formula	symmetry	case	expt.	method	remark	result
ordered Na0.5Li0.5CuSe	Immm, #71	+1% biaxial strain in the (001) plane	-	DFT-PBEsol	-	maximum distance from Cu to its first-shell neighbors 2.258 Å; perpendicular strain ε_⊥ along the (001) normal -0.939 %
KCoF3	P4/mmm	-	KCoF3 (Pm-3m): volume = 13.49 Å³/atom (diffraction)	DFT-PBEsol	-	V/N 13.0 A^3/atom
Ti3AgS3	P6_3/mmc, #194	-	-	SCAN	-	DOS within ~0.4 eV of E_F 0.830 states/eV per atom
Th2BiO2I	P4mm, #99	-	-	DFT-PBEsol	-	incompressibility 69 GPa
BaPbZr2O6	Pmm2, #25	-0.8% uniaxial strain along [001]	-	DFT-PBEsol	-	conduction-band effective mass 0.69 m0
TiZr2O6	C222, #21	-	-	optB88-vdW	-	ΔH_f -3.33 eV per atom
Ta2TiVC4	Pmmm, #47	-	-	PET-OMat-S (machine-learned potential)	-	ΔH_f -0.67 eV per atom
MnZnO2	Pmc2_1, #26	-	-	WC	-	calculated energy gap 0.00 eV
D022 VAl3	-	+3.6% biaxial strain in the (001) plane	-	DFT-r2SCAN	-	lowest ω_opt(Γ) (< 0 if imaginary) 213.5 cm⁻¹
HfNiSi2	P4/mmm, #123	-	-	WC	-	V/N 13.9 A^3/atom
Al4Sb3As	P-43m	-	-	DFT-PBEsol	-	lattice constant a 6.036 Å; mass per unit volume 4.138 g/cm3; ⟨d_NN⟩ 2.563 Å
La2FeAlO6	P4/mmm, #123	-	-	DFT-PBE	doubtful	largest on-site spin moment 2.112 μB